Task: estimate the PBE result for OsPt<sub>2</sub>Ni [P4/mmm].
Answer: density of states within about 0.2 eV of the Fermi level 1.271 states/eV per atom

Q: What does SevenNet-l3i5 (machine-learned potential) give for CuMnAs [Pmm2] (+1% biaxial strain in the (001) plane)?
A: The energy relative to the unstrained cell is 0.894 meV/atom and the mean in-plane stress, positive in tension is 0.973 GPa.

Task: estimate the PBE result for hexagonal Mg<sub>2</sub>Ni (biaxial ε<sub>∥</sub> = +2.4%, (11-20) plane).
Answer: volume 18 Å³ per atom
Experiment gives unstrained Mg2Ni (P6222) a volume of 17.25 Å³/atom (diffraction).

Task: estimate the PBEsol result for CdHgS2 [P3m1] (remark: doubtful: the gap is so narrow that the bands may be crossed or inverted).
Answer: calculated band gap 0.1 eV

Q: What does PBEsol give for MoCSi [I4mm] (-1.6% biaxial strain in the (001) plane)?
A: The lattice constant a is 2.830 Å, the lattice constant c is 8.347 Å, the density is 6.758 g/cm³, the mean distance to the nearest neighbour is 2.259 Å, the shortest distance from C to its first shell of neighbours is 2.167 Å and the longest distance from C to its first shell of neighbours is 2.167 Å.

Q: What does PBE give for PbTiO<sub>3</sub> (lead titanate) [Pm-3m] (at the lattice parameters of PbHfO<sub>3</sub>)?
A: The mean distance to the nearest neighbour is 2.248 Å and the mean distance from the Ti site to its 6 nearest neighbours is 2.076 Å.

Task: estimate the r2SCAN result for Ge7Sn5 [R3].
Answer: density 5.499 g/cm³, mean distance to the nearest neighbour 2.550 Å, lattice constant a 7.383 Å, lattice constant c 21.15 Å and mean distance from the Sn site to its 4 nearest neighbours 2.683 Å

Q: What does rev-vdW-DF2 give for VSi<sub>2</sub>C<sub>2</sub>Sn [P3m1]?
A: The formation energy is 0.2 eV per atom.

Task: estimate the PBE result for Cd2ZnS3 [C2] (+1% biaxial strain in the (001) plane).
Answer: calculated smallest direct gap 1.298 eV

Q: What does MACE-MPA-0 (machine-learned potential) give for ScAs (scandium arsenide) [Fm-3m] (at the lattice parameters of ScSb)?
A: The longitudinal speed of sound in a polycrystal is 4.013 km/s, the transverse speed of sound in a polycrystal is 2.440 km/s and the elastic Debye temperature is 272.4 K.

Q: What does PBE give for ZrNbTi<sub>2</sub>O<sub>8</sub> [C222] (biaxial ε<sub>∥</sub> = +0.8%, (010) plane) (remark: doubtful)?
A: The spin polarisation near the Fermi level is 33.90 % and the largest spin moment on one atom is 0.201 μB.

Q: What does LDA give for CoAl2O4 [Fd-3m] (-1.2% uniaxial strain along [110])?
A: The largest spin moment on one atom is 2.434 μB, the energy relative to the unstrained cell is 1.162 meV/atom and the uniaxial stress, positive in tension is -3.117 GPa.
In experiments on unstrained CoAl2O4 (spinel, Fd-3m), the ordered moment is 1.9 μB (for Co, collinear, along [001]).

Q: What does r2SCAN give for 4H-silicon carbide (biaxial ε<sub>∥</sub> = -0.75%, (0001) plane)?
A: The energy relative to the unstrained cell is 2.363 meV/atom and the mean in-plane stress, positive in tension is -4.813 GPa.

Q: What does PBE give for Au<sub>2</sub>AgSn [Amm2] (+4.5% [001] uniaxial strain)?
A: The density of states within about 0.2 eV of the Fermi level is 0.278 states/eV per atom.

Task: estimate the PBEsol result for RuRhAl2 [Pm].
Answer: formation energy -0.9 eV per atom

Task: estimate the PBEsol result for tetragonal calcium titanate [I4/mcm] (+1.5% [100] uniaxial strain).
Answer: energy relative to the unstrained cell 1.897 meV/atom and uniaxial stress, positive in tension 3.659 GPa

Task: estimate the EAM (force field) result for TiW<sub>2</sub> [Cmmm] (biaxial ε<sub>∥</sub> = -0.75%, (001) plane).
Answer: volume 16 Å³ per atom

Q: What does SevenNet-0 (machine-learned potential) give for C [R-3] (remark: doubtful)?
A: The volume is 6 Å³ per atom.
Experiment gives C (Fd-3m) a volume of 5.67 Å³/atom (313 K, diffraction).

Task: estimate the revTPSS result for ZrCd2 [I4/mmm].
Answer: density of states within about 0.2 eV of the Fermi level 0.629 states/eV per atom and mean Fermi velocity 5.465 10⁵ m/s

Task: estimate the LAK result for Nb<sub>6</sub>AlSb [Pm-3].
Answer: density of states within about 0.2 eV of the Fermi level 1.386 states/eV per atom

Task: estimate the PBE result for DyCrB2 [Imma].
Answer: lattice constant a 4.030 Å, lattice constant b 5.220 Å and lattice constant c 10.14 Å

Task: estimate the PBEsol result for ordered In<sub>0.2</sub>Al<sub>0.8</sub>Sb [R3m] (remark: doubtful).
Answer: electron effective mass 0.16 electron masses

Q: What does GFN1-xTB (tight binding) give for GeSi3 [P3m1]?
A: The volume is 23 Å³ per atom.

Task: estimate the rVV10 result for Cu<sub>2</sub>CdSnO<sub>4</sub> [P4mm].
Answer: density of states within about 0.2 eV of the Fermi level 0.303 states/eV per atom and spin polarisation near the Fermi level -8.97 %